First-principles data

Q: What does DFT-r2SCAN give for BaRuO3 (space group P63mc) ((10-10) plane strained biaxially by +3%)?
A: The volume is 15 A^3/atom.
In the lab, unstrained BaRuO3 (R-3m) shows a volume of 13.78 Å³/atom (diffraction).

Q: What does DFT-HSE06 give for Ag4Cl2IBr (space group Aem2)?
A: The volume is 30 A^3/atom.